Calculated properties

r2SCAN-L run on cubic PtIn4 in #221 finished: density of states within about 0.2 eV of the Fermi energy = 0.600 states/eV per atom
r2SCAN run on orthorhombic NbWMo4 in #65 finished: cell volume per atom = 16.0 Å³ per atom
PBEsol run on wurtzite zinc sulfide finished: cell volume per atom = 19.2 Å³ per atom [lab value: volume = 19.81 Å³/atom (diffraction)]
rVV10 run on Hf4RuAl in I422 finished: density of states within about 0.2 eV of the Fermi energy = 1.025 states/eV per atom